DFT results

With r²SCAN, we obtain for an isolated sheet of ordered MoSeTe<sub>0.5</sub>S<sub>0.5</sub> (+0.75% in-plane biaxial strain) a calculated bandgap energy of 0.0 eV.
In experiments on unstrained Ga0.5In0.5Sb (alloy, F-43m), the band gap is 0.43 eV. With PBE, we obtain for InGaSb2 in P3m1 (+1% biaxial strain in the (0001) plane) a calculated bandgap energy of 0.0 eV.
Calculations on SnVTe<sub>4</sub> in P2/m (shear strain of +2.25% between the [100] and [010] directions) with rVV10 yield a calculated bandgap energy of 0.0 eV.
Calculations on ScYN<sub>2</sub> in I4<sub>1</sub>/amd with PBEsol yield a calculated bandgap energy of 0.0 eV.
Calculations on Sn<sub>2</sub>CuAg<sub>5</sub> in Pm (uniaxial strain ε = -3.6% along [001]) with PBE+D3 yield a calculated bandgap energy of 0.0 eV.
With LAK, we obtain for NbGaO<sub>4</sub> in P2<sub>1</sub>/c a calculated bandgap energy of 2.4 eV.
Calculations on Cu<sub>5</sub>Cd in P6/mmm with PBEsol yield a calculated bandgap energy of 0.0 eV.
Calculations on Au2Cu in P-3m1 (+1.5% biaxial strain in the (0001) plane) with AM05 yield a calculated bandgap energy of 0.0 eV.
Calculations on a sheet of AgBiPCl (-1% biaxial strain in its plane) with rSCAN yield a calculated bandgap energy of 0.5 eV.
When GaP (wurtzite, P63mc) is measured, the band gap is 2.13 eV (nanostructure, 4 K). Calculations on hexagonal GaP with HSE06 yield a calculated bandgap energy of 2.2 eV.
Experimentally, In0.5Ga0.5N (alloy, wurtzite, P63mc) has a band gap of 1.75 eV (film, 295 K, optical absorption). With GW (G0W0 from PBE), we obtain for ordered In<sub>0.5</sub>Ga<sub>0.5</sub>N in P-4m2 a calculated bandgap energy of 0.7 eV.
Calculations on Zr<sub>2</sub>PbCaO<sub>6</sub> in P4/mmm with LAK yield a calculated bandgap energy of 3.5 eV.